{"formula": "wakefieldite (yttrium orthovanadate)", "xc": "PET-MAD, harmonic, on a structure that the potential relaxed and DFT didn't", "remark": "without LO-TO splitting", "highest optical phonon frequency at Γ [1/cm]": 882, "experiment": "highest zone-centre phonon 892 cm⁻¹ (Raman scattering)"}
{"formula": "double perovskite NbInCa2O6", "xc": "r2SCAN0", "lattice parameter a [Å]": 5.487, "b [Å]": 5.684, "c [Å]": 9.607, "angle β between lattice vectors a and c [deg]": 124.98}
{"formula": "rock-salt yttrium nitride", "sg": "Fm-3m, no. 225", "xc": "LAK", "theoretical E_gap [eV]": 0.81, "experiment": "band gap 1.5 eV"}
{"formula": "orthorhombic potassium thioantimonate", "xc": "LDA", "remark": "without LO-TO splitting", "highest optical phonon frequency at Γ [1/cm]": 370, "experiment": "highest zone-centre phonon 390 cm⁻¹ (powder, Raman)"}
{"formula": "LiV3O8 (lithium trivanadate)", "sg": "P21/m, no. 11", "xc": "vdW-DF-cx", "lattice parameter a [Å]": 6.703, "b [Å]": 3.555, "c [Å]": 11.723, "angle β between lattice vectors a and c [deg]": 104.68}
{"formula": "Pb2MnO4", "sg": "P-421c", "xc": "revPBE+D3", "formation energy from the elements [eV/atom]": -1.35}
{"formula": "hexagonal PbPt", "xc": "vdW-DF2", "formation energy from the elements [eV/atom]": -0.30, "experiment": "formation enthalpy -69.39 kJ/mol (high-temperature direct synthesis calorimetry)"}
{"formula": "Sn3Zr5", "sg": "P63/mcm, no. 193", "xc": "PET-MAD (a learned potential that was trained on r2SCAN), at its own relaxed structure and not DFT's", "atomic volume [Å³/atom]": 22.8}
{"formula": "beta-ruthenium tetraphosphide", "xc": "r2SCAN+rVV10", "atomization energy per atom [eV/atom]": 4.71}
{"formula": "terbium iron garnet (Tb3Fe5O12)", "xc": "HSE06+D3", "lattice parameter a [Å]": 12.316, "experiment": "a = 12.436 Å (garnet, 298 K)"}
{"formula": "ZnNd2BaO5", "sg": "I4/mcm, no. 140", "xc": "r2SCAN+D3", "remark": "of the electrons alone, at long wavelengths", "refractive index n": 2.11, "birefringence magnitude": 0.0218}
{"formula": "cubic strontium fluoride", "xc": "PBE0", "formation energy from the elements [eV/atom]": -4.10, "experiment": "formation enthalpy -1214.6 kJ/mol (298 K)"}
{"formula": "312 MAX phase Ti3GeC2", "xc": "MS2", "lattice parameter a [Å]": 3.080, "c [Å]": 17.751, "experiment": "a = 3.084, c = 17.8 Å (powder, energy-dispersive XRD)"}
{"formula": "dhcp lanthanum", "xc": "HSEsol", "bulk elastic modulus [GPa]": 26, "experiment": "bulk modulus 24.3 GPa (298 K, isothermal)"}
{"formula": "TiN (titanium nitride)", "xc": "r2SCAN+rVV10", "magnetic moment per atom [μB per atom]": 0.00}
{"formula": "rock-salt lanthanum phosphide", "xc": "AM05", "formation energy from the elements [eV/atom]": -1.54, "experiment": "formation enthalpy -72.2 kcal/mol, or -1.57 eV/atom (NaCl type)"}
{"formula": "A15 trichromium silicide", "xc": "PBEsol", "formation energy from the elements [eV/atom]": -0.40, "experiment": "formation enthalpy -30 kcal/mol (298 K)"}
{"formula": "RuO2 (ruthenium dioxide)", "sg": "P42/mnm, no. 136", "xc": "vdW-DF2", "magnetic moment per atom [μB per atom]": 0.00}
{"formula": "CdP4 (cadmium tetraphosphide)", "sg": "P21/c, no. 14", "xc": "vdW-DF3-opt2", "formation energy from the elements [eV/atom]": -0.08}
{"formula": "rhodochrosite (MnCO3)", "sg": "R-3c", "xc": "PBE+U, Reuss's bound, as under hydrostatic pressure", "bulk elastic modulus [GPa]": 90, "experiment": "bulk modulus 114 GPa (rhodochrosite)"}
{"formula": "B2 nitinol", "sg": "Pm-3m, no. 221", "xc": "optB86b-vdW", "bulk elastic modulus [GPa]": 171, "experiment": "bulk modulus 140 GPa (B2)"}
{"formula": "Rh2VSn", "sg": "I4/mmm", "xc": "rev-vdW-DF2", "atomic volume [Å³/atom]": 15.1, "experiment": "volume 15.04 Å³/atom (diffraction)"}
{"formula": "russellite bismuth tungstate", "xc": "rVV10", "atomic volume [Å³/atom]": 14.2, "experiment": "volume 13.53 Å³/atom (296 K, diffraction)"}
{"formula": "cubic BAs", "sg": "F-43m", "xc": "r2SCAN+rVV10", "atomic volume [Å³/atom]": 13.6, "experiment": "volume 13.63 Å³/atom (diffraction)"}